First-principles data

## hexagonal LaCl3 (P63/m, hexagonal), under biaxial strain of -0.8% in the (0001) plane
PET-MAD-S 1.6 (machine-learned potential) results
elastic strain energy: 0.436 meV per atom
average in-plane stress (tensile positive): -0.308 GPa

## Ag2TaSbO6 (R-3, rhombohedral), +5.4% shear, axes [1-100] and [0001]
PBEsol results
remark: doubtful
m_e*: 0.29 m₀

## parascandolaite (KMgF3)
PBEsol results
remark: doubtful
hole eff. mass (directional harmonic avg.): 2.464 m₀

## MoSiC2 (R3m, rhombohedral)
LDA results
N(E) within ~0.2 eV of E_F: 0.397 states/eV per atom
Fermi-surface average of v_F: 3.117 10⁵ m/s

## wurtzite SiGe (P63mc), +3.6% biaxial strain in the (0001) plane
MACE-MPA-0 (machine-learned potential) results
elastic strain energy: 28.26 meV per atom
average in-plane stress (tensile positive): 5.327 GPa

## HfSi2Ge3 (Cm, monoclinic)
PET-OMAD-S (machine-learned potential) results
remark: without LO-TO splitting
highest optical phonon frequency at Γ: 423 cm-1

## ferroelectric orthorhombic HfO2
PBE results
E − E_fluorite: -57.09 meV per atom

## 51R-SiC, under biaxial strain of +1.6% in the (0001) plane
PBE results
calculated band gap: 1.92 eV
observed: unstrained SiC (6H, P63mc): band gap = 3.02 eV (indirect)

## Li3LaBi2 (P-3m1, trigonal), under biaxial strain of +1% in the (0001) plane
r2SCAN0 results
calculated direct band gap: 1.878 eV

## TiGeSi2O8 (Immm, orthorhombic), under biaxial strain of -1% in the (100) plane
rSCAN results
remark: doubtful: the result may have an error that comes from the set-up or the analysis
calculated direct band gap: 2.119 eV

## ZnO (P42/mnm)
rigid-ion Morse (force field) results
remark: doubtful: it includes the strain energy of another functional's geometry
energy relative to wurtzite: 29.91 meV per atom

## Zr3HfS8 (P-4m2)
PBEsol results
calculated direct band gap: 0.749 eV

## Sn3C5 (P-43m)
PBE results
E_form: 1.16 eV atom⁻¹

## InGa3Al2N6 (Cm), +1% biaxial strain in the (001) plane, other dimensions held
PBE results
hole eff. mass (directional harmonic avg.): 0.561 m₀
elastic strain energy: 2.754 meV per atom
average in-plane stress (tensile positive): 3.765 GPa

## ZrNbCN (P4mm, tetragonal), -3% axial strain in the [001] direction
PBE results
average volume per atom: 11.5 Å³/atom

## ZnTe (F-43m, cubic), under biaxial strain of +1% in the (110) plane
PBEsol results
calculated density: 5.668 g/cc
average nearest-neighbour interatomic distance: 2.633 Å
shortest bond length from Zn to its first coordination sphere: 2.633 Å
longest Zn bond length in the first coordination shell: 2.643 Å
perpendicular strain ε_⊥ along the (110) normal: -0.692 %
observed: unstrained ZnTe (cubic, F-43m): density = 5.51 g/cm³ (298 K)

## CdH2O2, two-dimensional crystal
PBEsol+U results
E_vac − E_CBM: 2.09 eV

## CGeSi4 (Imm2), +3% uniaxial strain along [100]
WC results
calculated band gap: 0.00 eV

## Pt2Ge (Pnma, orthorhombic)
PBEsol results
N(E) within ~0.4 eV of E_F: 0.254 states/eV per atom

## Zr3TiS8 (Amm2, orthorhombic), under an applied pressure of 1.5 GPa
HSE06 results
calculated direct band gap: 1.353 eV

## CdBe2N2 (P-3m1, trigonal)
PET-MAD-S 1.6 (machine-learned potential) results
lowest zone-center optical phonon frequency (negative if imaginary): 140.6 cm-1

## K2SbNbO6 (P4/mmm, tetragonal)
PET-OMat-S (machine-learned potential) results
remark: without LO-TO splitting
highest optical phonon frequency at Γ: 740 cm-1

## B2NP (R3m)
r2SCAN results
E_form: -0.34 eV atom⁻¹

## CdGa2Pb2 (Cmmm, orthorhombic)
PBE+D3(BJ) results
E_form: 0.18 eV atom⁻¹

## YGaN2 (R-3m, rhombohedral)
SCAN results
hole eff. mass (directional harmonic avg.): 0.716 m₀

## CrTaO4 (I41md), +1% biaxial strain in the (001) plane
PBE results
magnetic moment per atom: 0.50 μB per atom

## AlB3N4 (Pmm2, orthorhombic), under an applied pressure of 2 GPa
PBE0@PBE results
calculated direct band gap: 4.744 eV

## HgZn3S3Se (P3m1, trigonal), +3% axial strain in the [1-100] direction
RPBE results
hole eff. mass (directional harmonic avg.): 0.379 m₀

## rock-salt MgSe (Fm-3m)
GLLB-SC results
hole eff. mass (directional harmonic avg.): 0.436 m₀

## FePb2TaO6 (Fm-3m)
HSE03 results
remark: not the ground state
maximum atom-resolved spin moment: 4.241 μ_B
observed: FePb2TaO6 (alloy, R3m): ordered moment = 3.08 μB (for Fe, 10 K, neutron powder diffraction)

## HfZrTi2O8 (P2, monoclinic)
r2SCAN results
average volume per atom: 12.8 Å³/atom

## Pb (I41/amd, tetragonal)
LDA results
N(E) within ~0.2 eV of E_F: 0.605 states/eV per atom
Fermi-surface average of v_F: 11.89 10⁵ m/s